formula; symmetry; theory; remark; highest zone-center phonon frequency [cm⁻¹]; measured
zinc germanium nitride (ZnGeN2); R-3m, no. 166; vdW-DF2; without LO-TO splitting; 547; ZnGeN2 (Pna21): highest zone-centre phonon = 785.9 cm⁻¹ (single crystal, polarized micro-Raman)